Computed values

Calculations on ZnZrTe$_{3}$ (#11) with r2SCAN+rVV10 yield a V/N of 30 Å³/atom.
Calculations on α-BaB$_{2}$O$_{4}$ with r2SCAN+rVV10 yield a V/N of 14 Å³/atom. In the lab, it shows a volume of 14.01 Å³/atom (298 K, diffraction).